First-principles data

W3IrPt2 (P4/mmm) (on the lattice of Nb3IrPt2) was studied in HSE06, where its calculated electronic band gap equals 0.0 eV.
Ba₅In (P4/mmm, #123) (-1.2% (100) biaxial strain) was studied in r2SCAN, where its calculated electronic band gap equals 0.0 eV.
Bi3AlO (Pm-3m) was studied in LDA, where its calculated electronic band gap equals 0.0 eV.
Pb₃SiO₈ (Cmmm, #65) (lattice fixed to that of Sn₃SiO₈) was studied in r2SCANh, where its calculated electronic band gap equals 1.4 eV.
Within r2SCAN, Sr₃ZnN (Pm-3m, #221) is found to have a calculated electronic band gap of 0.0 eV.
Cd2HgZnSe3S (Pmm2) (+2.4% biaxial strain in the (001) plane) was studied in M06-SX, where its calculated electronic band gap equals 1.3 eV.
Within PBEsol, CaMg7SeSTe6 (Pm) is found to have a calculated electronic band gap of 2.2 eV.
Within HSE06, SrBe₂PAs (I4mm, #107) is found to have a calculated electronic band gap of 1.3 eV.
D019 MoRh3 (P63/mmc) was studied in PBEsol+DMFT, where its calculated electronic band gap equals 0.0 eV.
Within DD-RSH-CAM, Mg5SSe4 (Immm) (at 2 GPa) is found to have a calculated electronic band gap of 3.1 eV.
As measured, unstrained ZnAs (Pbca) has a band gap of 0.9 eV (diffuse reflectance). zinc monoarsenide (P-1, #2) (lattice fixed to that of ZnP) was studied in HSE06, where its calculated electronic band gap equals 0.0 eV.
Within MN12-SX, Li₆S₂Se (I4/mmm, #139) (biaxially strained by +1.5% in the (001) plane, cell otherwise fixed) is found to have a calculated electronic band gap of 4.0 eV.
Within HSE06, Rb₃RhF₆ (R-3, #148) is found to have a calculated electronic band gap of 4.7 eV.
MoRu₂Co (P4/mmm, #123) was studied in HSE06, where its calculated electronic band gap equals 0.0 eV.
Within r2SCAN0, Sc₅In₃N₈ (Pmmm, #47) is found to have a calculated electronic band gap of 2.8 eV.
Within DD-r2SCANH, Na2TaBiO6 (R3) (-0.8% biaxial strain in the (10-10) plane) is found to have a calculated electronic band gap of 3.4 eV.
In the lab, SrZnO2 (Pnma) shows a band gap of 3.95 eV (nanostructure, optical absorption edge). strontium zinc oxide (R-3m, #166) (biaxially strained by +2.4% in the (0001) plane, cell otherwise fixed) was studied in HSE06, where its calculated electronic band gap equals 3.7 eV.
Cs₄AuCuAs₂ (C2/m, #12) (+1.5% [100] uniaxial strain) was studied in HISS, where its calculated electronic band gap equals 1.7 eV.
Cu₂InAlSe₄ (I-4, #82) (+1.5% (001) biaxial strain) was studied in rSCAN, where its calculated electronic band gap equals 0.6 eV.
Within PBEsol, MnRu (Pmma, #51) is found to have a calculated electronic band gap of 0.0 eV.
Al₈NP₇ (P-4m2, #115) (under 6 GPa) was studied in LDA, where its calculated electronic band gap equals 0.7 eV.
Within RS-DDH, MgZn₄S₃Te₂ (Imm2, #44) (-2% [100] uniaxial strain) is found to have a calculated electronic band gap of 2.0 eV.
In experiments on unstrained As2S3 (amorphous), the optical gap is 2.34 eV (optical absorption). Within HSE06+D3(BJ), arsenic trisulfide (C2/m, #12) (lattice fixed to that of As₂Se₃) is found to have a calculated electronic band gap of 1.1 eV.
Nb₄CuIn (I422, #97) was studied in r2SCAN, where its calculated electronic band gap equals 0.0 eV.
In the lab, SrCuO2 (Cmcm) shows a band gap of 1.42 eV (single crystal, 300 K, polarized absorption). SrCuO2 (Cmcm) was studied in HSE06 (remark: doubtful), where its calculated electronic band gap equals 0.4 eV.
Zr₃IrAu₂Zn₃ (P-62m, #189) was studied in LDA, where its calculated electronic band gap equals 0.0 eV.
Within PBEsol+DMFT, Lu2Ti2O7 (C2/m) is found to have a calculated electronic band gap of 5.3 eV.
Within HSE06, HfOSe (P4/nmm, #129) is found to have a calculated electronic band gap of 1.7 eV.
K₄GaBr₅ (I4, #79) (+3% (001) biaxial strain) was studied in MN12-SX, where its calculated electronic band gap equals 4.2 eV.
In the lab, unstrained SiP (Cmc21) shows a band gap of 1.71 eV. Within sX-LDA, SiP (R-3m) (+2% biaxial strain in the (0001) plane, other dimensions held) is found to have a calculated electronic band gap of 0.6 eV.
Within HSE12s, Au₂ZnGa₂ (P-3m1, #164) is found to have a calculated electronic band gap of 0.0 eV.
Within r2SCAN, W₃Ti (Ama2, #40) is found to have a calculated electronic band gap of 0.0 eV.